formula & space group & functional & volume [Å³/atom] & experiment \\
\hline
HfZnO3 & R32 & MACE-MPA-0 (machine-learned potential) & 12.0 & - \\
YTaC$_2$ & R-3m & r2SCAN & 13.2 & - \\
ZB indium monoarsenide & - & PET-MAD-S 1.6 (machine-learned potential) & 28.4 & volume = 27.79 Å³/atom (diffraction) \\
yttrium monoaluminate & R-3c & PBEsol & 10.0 & YAlO3 (P63/mmc): volume = 12.34 Å³/atom (diffraction) \\